Simulation summary

## hexagonal Ti2GeN (P6_3/mmc, no. 194)
optB88-vdW results
remark: without LO-TO splitting
ω_max(Γ): 562 1/cm

## orthorhombic NiSbO2 (C222_1, no. 20), uniaxial [100] strain of +3%
DFT (LDA) results
density of states within about 0.2 eV of the Fermi energy: 0.269 states/eV per atom
spin polarization ratio near the Fermi energy: -89.77 %
maximum local spin moment: 0.867 μB

## monoclinic SrZrSi2O7 (C2, no. 5), +2% biaxial strain parallel to (001)
rigid-ion Morse (force field) results
average volume per atom: 13 Å³ per atom
measured: unstrained SrZrSi2O7 (P21/c): volume = 13.28 Å³/atom (295 K, diffraction)

## triclinic In4S2Te3Se (P1, no. 1), -1% biaxial strain parallel to (010)
hybrid DFT (HSE06) results
average volume per atom: 33 Å³ per atom

## monoclinic Al4NPSb2 (Pm, no. 6)
rSCAN results
density of states within about 0.2 eV of the Fermi energy: 0.103 states/eV per atom

## orthorhombic Hg3BeSe2Te2 (Pmm2, no. 25)
hybrid DFT (HSE06) results
theoretical bandgap energy: 0.6 eV

## TiCu2Sn (I4/mmm), on the lattice of TiPd2Sn
HISS results
density of states within about 0.2 eV of the Fermi energy: 0.510 states/eV per atom
⟨vF⟩: 4.678 10⁵ m/s

## delafossite copper gallium oxide (R-3m, no. 166), pressurized to 2.5 GPa
DFT (r2SCAN) results
softest optical mode frequency at q = 0 (negative if unstable): 132.5 1/cm
average high-frequency dielectric constant: 5.497
n_avg (long-wavelength limit, mean over directions): 2.345
birefringence (ne − no): -0.318

## CsLi2As (R-3m)
PBEsol+D3(BJ) results
electron effective mass m*: 0.21 m0

## triclinic ZnGa2STe2Se (P1, no. 1), -0.8% biaxial strain parallel to (100)
DFT (PBEsol) results
ΔE vs. the undeformed cell: 0.756 meV/atom
direction-averaged in-plane stress σip (positive for tension): -0.591 GPa

## Ta4RhCu (Cmmm)
DFT (r2SCAN) results
softest optical mode frequency at q = 0 (negative if unstable): -57.19 1/cm

## monoclinic Al4HfZrN4 (P2/m, no. 10)
rVV10 results
average volume per atom: 12 Å³ per atom

## rhombohedral InGa3Al3Sb7 (R3m, no. 160)
DFT (PBEsol) results
remark: doubtful
orientation-averaged phonon thermal conductivity at 300 K: 11.97 W/(m K)
κL (⊥ c, 300 K): 13.64 W/(m K)
average lattice thermal conductivity of the isotopically pure crystal at 300 K: 12.13 W/(m K)

## Ti2W3N5 (P-6m2)
PBEsol+DMFT results
highest long-lived on-site d-electron moment in the paramagnetic (PM) phase: 0.039 μB
maximum instantaneous local moment of a d shell: 1.460 μB
quasiparticle mass enhancement: 1.056

## trigonal Ba3Mg2Cu2P4 (P-3m1, no. 164)
hybrid DFT (HSE06) results
softest optical mode frequency at q = 0 (negative if unstable): 52.23 1/cm

## orthorhombic lead iodide (PbI2) (Pnma, no. 62)
DD-RSH-CAM results
theoretical smallest valence-to-conduction band gap at the same k-point: 3.367 eV
measured: PbI2 (P-3m1): band gap = 2.3 eV

## orthorhombic TiPd2 (Fmmm, no. 69)
r2SCAN+SOC results
density of states within about 0.4 eV of the Fermi energy: 0.590 states/eV per atom

## tetragonal ScAl5N6 (P-4m2, no. 115), +1.6% biaxial strain parallel to (110)
evGW@r2SCAN results
theoretical bandgap energy: 4.5 eV

## PtAgCuAl (P42/mmc)
DFT (PBEsol) results
remark: doubtful
c-axis lattice parameter: 7.154 Å

## orthorhombic Na2AgCl3 (Immm, no. 71), -2% biaxial strain parallel to (001)
hybrid DFT (HSE06) results
lattice parameter a: 3.921 Å
b: 5.517 Å
c-axis lattice parameter: 12.15 Å
ρ: 3.287 g/cm³
average nearest-neighbor distance: 2.759 Å
smallest first-neighbour distance of chlorine: 2.759 Å

## tetragonal Ti4Fe (I4/m, no. 87)
DFT (PBEsol) results
remark: without LO-TO splitting
ω_max(Γ): 284 1/cm

## orthorhombic Zr3CoAu5Al3 (Imm2, no. 44)
N12 results
average volume per atom: 17 Å³ per atom

## WCuNi2 (I-4m2), on the lattice of WPtNi2
DFT (r2SCAN) results
remark: without LO-TO splitting
ω_max(Γ): 213 1/cm

## MgHgSn2As2P2 (C2)
DFT (r2SCAN) results
average volume per atom: 27 Å³ per atom